DFT results

MgLa2TiO6 (space group P4/mmm) | DFT (PBEsol) | computed minimum direct band gap 1.817 eV
Al₃InP₄ (space group P4̄3m, #215), (001) in-plane biaxial strain of -0.5% | SevenNet-l3i5 (machine-learned potential) (remark: without LO-TO splitting) | highest optical phonon frequency at Γ 395 cm⁻¹
MgZnSn2O6 (space group R3) | SevenNet-0 (machine-learned potential) | compression modulus 143 GPa
NaYMn₆O₈ (space group R3, #146) | PBE+U | unit-cell parameter a 8.470 angstrom | lattice parameter c 9.987 angstrom
FeNiB (space group Ima2, #46) | DFT (LDA) | magnetic moment 0.8 μB/atom
Bi2FeAlO6 (space group R3), +0.75% biaxial strain in the (0001) plane | DFT (PBE) | strain perpendicular to the (0001) plane -0.370 %
Rb₃TiF₇ (space group P4/mbm, #127), uniaxial strain ε = -1.5% along [100] | hybrid DFT (HSE06) | computed E_gap 5.0 eV
SnSi₁₁ (space group C222, #21), (001) in-plane biaxial strain of -1.6% | DFT (r2SCAN) | distance from Sn to its farthest first-shell neighbor 2.836 angstrom | strain perpendicular to the (001) plane 0.821 %
CaY2CrO6 (space group R-3), -3% biaxial strain in the (0001) plane | DFT (PBE) | magnetic moment 0.2 μB/atom
alpha-TeO₂ (space group P4₁2₁2, #92), (100) in-plane biaxial strain of -3% | DFT (PBEsol) | lattice parameter c 7.224 angstrom | density 6.305 g/cm^3 | average nearest-neighbor distance 1.922 angstrom | shortest O–X distance (X in the first shell) 1.921 angstrom | distance from O to its farthest first-shell neighbor 2.139 angstrom | strain perpendicular to the (100) plane 3.228 % [experiment: unstrained TeO2 (tetragonal, distorted rutile, P41212): a = 4.805, c = 7.609 Å; unstrained TeO2 (α (paratellurite), P41212): density 6 g/cm³ (single crystal)]
ZrSiC₂ (space group R3m, #160) | DFT (PBEsol) (remark: doubtful: the cell is unstable against strain in DFT) | C11 283.1 GPa | C12 93.63 GPa | C13 96.92 GPa | C33 362.4 GPa | C44 -18.27 GPa
VN (space group P63/mmc), +1.5% biaxial strain in the (0001) plane | DFT (PBE) | unit-cell parameter a 2.792 angstrom | lattice parameter c 10.53 angstrom | density 6.066 g/cm^3 | average nearest-neighbor distance 2.078 angstrom | shortest V–X distance (X in the first shell) 2.075 angstrom | distance from V to its farthest first-shell neighbor 2.088 angstrom [experiment: unstrained VN (NaCl type, Fm-3m): density 6.102 g/cm³ (X-ray density)]
Al₃As₂Sb (space group I4̄m2, #119) | AM05 | lowest optical-branch frequency at the BZ center (negative for an imaginary mode) 69.50 cm⁻¹
Zn₄PtSeTe₄ (space group P4mm, #99) | PET-MAD-S 1.6 (machine-learned potential) | E_form -0.1 eV/atom
AlB5N6 (space group Amm2), at 4.5 GPa | GFN1-xTB (tight binding) | electron band mass 0.67 m0
Ge₂ZrTiO₆ (space group P4mm, #99) | MACE-MPA-0 (machine-learned potential) | volume per atom 14 A^3/atom
SnGeSTe (space group Cm, #8), uniaxial strain ε = -2% along [010] | DFT (PBE) | strain energy 1.824 meV per atom | σ (uniaxial, tension positive) -1.034 GPa
RbNaTa₂O₆ (space group P4/mmm, #123), constrained to the KNaTa₂O₆ lattice | DFT (PBEsol) | computed minimum direct band gap 2.312 eV
Cu₂AuIn₂ (space group P3m1, #156), (101̄0) in-plane biaxial strain of +2% | DFT (PBEsol) | computed E_gap 0.0 eV
NaLiSb₂Se₄ (space group Pmm2, #25), uniaxial strain ε = +1% along [001] | PET-OMAD-S (machine-learned potential) | strain energy 0.285 meV per atom | σ (uniaxial, tension positive) 0.378 GPa
w-BN, (0001) in-plane biaxial strain of +1% | DFT (r2SCAN) | computed E_gap 5.8 eV [experiment: unstrained BN (hexagonal, P63/mmc): band gap 6.4 eV (approximate)]
Nb₂O₅ (space group I4/mmm, #139), P = 1.5 GPa | DFT (PBE) | computed minimum direct band gap 1.065 eV [experiment: Nb2O5 (orthorhombic T-phase, Pbam) at ambient pressure: band gap 3.42 eV (powder, UV-vis spectroscopy)]
Y₂GeSiO₇ (space group Cm, #8), ε_biax = +1% in the (010) plane, all other strains zero | DFT (LDA) | computed E_gap 4.1 eV
Na₂ClBr (space group P4/mmm, #123) | DFT (PBE) | density 2.829 g/cm^3 | average nearest-neighbor distance 3.117 angstrom | unit-cell parameter a 3.619 angstrom | lattice parameter c 7.231 angstrom | average Na-site bond length (14 nearest neighbors) 3.341 angstrom
HfZrN₂Br₂, 2D form | DFT (PBE) | IP 6.3 eV
SnGeSi₃ (space group Cm, #8) | PET-OMat-S (machine-learned potential) | compression modulus 66 GPa
AgYO2 (space group P63/mmc), -1.5% biaxial strain in the (11-20) plane, other dimensions held | PET-OMAD-S (machine-learned potential) | strain energy 7.155 meV per atom | mean in-plane stress σ∥ (positive = tensile) -4.870 GPa
defect chalcopyrite HgGa₂Se₄ | DFT (PBEsol) (remark: doubtful) | average ε∞ 9.049 | directionally averaged long-wavelength refractive index 3.008
Pb₂ZrTiO₆ (space group P4/mmm, #123), P = 2.5 GPa | DFT (PBE) | computed minimum direct band gap 2.295 eV
NaLiTa2O6 (space group R3) | HSE06@PBE | computed minimum direct band gap 5.199 eV
Ti₂PdZn (space group P4/mmm, #123), (001) in-plane biaxial strain of -1% | vdW-DF | D(E) averaged from about 0.2 eV below to about 0.2 eV above EF 1.172 states/eV per atom | Fermi-surface average of vF 2.456 10⁵ m/s | strain energy 0.573 meV per atom | mean in-plane stress σ∥ (positive = tensile) -0.504 GPa
Na2Bi2S3Te (space group Cm), +1.6% uniaxial strain along [100] | GLLB-SC | directional harmonic mean hole mass ⟨1/mh*⟩⁻¹ 0.794 m0